How well do first-principles methods describe Na4Hf2Ge3O12 (R-3c)?

Volume. Experiment gives 13.04 Å³/atom (diffraction). Calculations give 13.68 Å³/atom with r²SCAN.